{"compound": "Ge3C(11-20)", "space_group": "P-6m2", "system": "3.6 Å slab", "method": "DFT-PBE", "surface formation energy [J m-2]": 0.2}
{"compound": "B1 lead telluride(001)", "system": "9.7 Å slab", "method": "DFT-r2SCAN", "ionization potential (IP) [eV]": 4.7, "measured": "PbTe (Fm-3m): ionisation energy 5 eV (photoemission threshold)"}
{"compound": "RuO2", "space_group": "Pa-3", "system": "(110) surface, 5.1 Å film", "method": "DFT-PBEsol", "average nearest-neighbor distance [Å]": 1.879, "film thickness (nucleus to nucleus) [Å]": 4.886, "minimum distance between any two atoms [Å]": 1.847}
{"compound": "ordered PtS0.5Se1.5", "space_group": "Cm", "system": "neutral sulfur vacancy defect, 36 atoms per supercell, pure elements as reference", "method": "PET-OMat-S (machine-learned potential)", "remark": "doubtful: it includes the strain energy of another functional's geometry", "formation energy E_f [eV]": 1.5}
{"compound": "indium arsenide (InAs)", "system": "(110) surface, 17.2 Å slab", "method": "AM05", "calculated bandgap [eV]": 0.4, "measured": "bulk InAs (zinc blende, F-43m): band gap 0.36 eV"}
{"compound": "magnesium tantalate (MgTa2O6)", "space_group": "P4_2/mnm", "system": "(001) surface, 9.2 Å slab", "method": "PBE0@PBE", "ionization potential (IP) [eV]": 9.2}
{"compound": "MnFeNi2(100)", "space_group": "I-4m2", "system": "5.3 Å slab", "method": "DFT-PBE", "remark": "doubtful", "near-EF spin polarization [%]": -44.97}
{"compound": "Si3CGe2", "space_group": "Cm", "system": "nitrogen substitutional on carbon (site 2 of 2), sublattice concentration 1/6", "method": "DFT-r2SCAN", "substitutional energy [eV]": -1.3}
{"compound": "LaTeCl", "space_group": "P4/nmm", "system": "barium substitutional on lanthanum, x_Ba = 25%", "method": "PBEsol+D3(BJ)", "remark": "doubtful", "net spin magnetization integrated over the cell [μ_B]": 0.000, "maximum spin magnetic moment on a single atom [μ_B]": 0.000}
{"compound": "ordered Sn0.25Si0.75(11-20)", "space_group": "R3m", "system": "film thickness: 10.2 Å, termination: H", "method": "HSEsol", "calculated bandgap [eV]": 1.5}
{"compound": "Al2PAs", "space_group": "R3m", "method": "PBEsol+D3(BJ)", "electron effective mass m* [mₑ]": 0.33}
{"compound": "In3Ga2Al3N8", "space_group": "Pm", "system": "C substituting for N (site 5 of 8), 6.25% C", "method": "DFT-r2SCAN", "maximum spin magnetic moment on a single atom [μ_B]": 0.328}
{"compound": "PtSTe", "space_group": "P3m1", "system": "antimony substitutional on tellurium, sublattice concentration 1/9", "method": "DFT-PBE", "average DOS within approximately ±0.4 eV of the Fermi level [states/eV per atom]": 0.268}
{"compound": "SnSb2Te4", "space_group": "R-3m", "method": "r2SCAN+rVV10", "calculated maximum gap around the Fermi energy [eV]": 0.390, "calculated E_gap (HOMO-LUMO) [eV]": 0.390}
{"compound": "α-lithium gallate", "space_group": "R-3m", "system": "neutral interstitial hydrogen atom, 28 atoms per supercell, pure elements as reference", "method": "SevenNet-l3i5 (machine-learned potential)", "formation energy E_f [eV]": 1.6}
{"compound": "Li2TaNbO6", "space_group": "R3", "system": "Hg substituting for Li (site 2 of 2), 1 in 8", "method": "DFT-r2SCAN", "net spin magnetization integrated over the cell [μ_B]": 0.955, "maximum spin magnetic moment on a single atom [μ_B]": 0.097}
{"compound": "palladium ditelluride (PdTe2)", "space_group": "Pa-3", "method": "DFT-PBE", "unit cell dimension a [Å]": 6.708}
{"compound": "TiMoN", "space_group": "Imma", "system": "(100) surface, 8.3 Å film", "method": "optB88-vdW", "average DOS within approximately ±0.2 eV of the Fermi level [states/eV per atom]": 0.662}
{"compound": "Sr2MgH6", "space_group": "P-3m1", "system": "(10-10) surface, 9.4 Å film", "method": "PBE0@PBE", "EA [eV]": 0.7}
{"compound": "LaScNb2O8", "space_group": "I-4", "method": "DFT-PBE", "mean atomic volume [A^3/atom]": 13}
{"compound": "PbSnBi2", "space_group": "P3m1", "method": "DFT-PBE", "remark": "doubtful", "average vF [10⁵ m/s]": 5.446}
{"compound": "BiSbSTe2", "system": "neutral sulfur vacancy defect (next to 2 Bi and 4 Sb) in a sheet, periodic cell with 20 atoms", "method": "optB86b-vdW", "ionization potential (IP) [eV]": 4.5}
{"compound": "VCo2Sn", "space_group": "Fm-3m", "method": "DFT-PBEsol", "unit cell dimension a [Å]": 5.935, "ρ [g cm⁻³]": 9.134, "average nearest-neighbor distance [Å]": 2.570, "mean nearest-neighbour (NN) distance of vanadium for a coordination number of 8 [Å]": 2.570, "measured": "a = 5.994 Å (diffraction)"}
{"compound": "Mg2AsI", "space_group": "R3m", "system": "(11-20) surface, 11.2 Å film", "method": "DFT-PBE", "average nearest-neighbor distance [Å]": 2.610, "film thickness (nucleus to nucleus) [Å]": 9.479, "minimum distance between any two atoms [Å]": 2.472}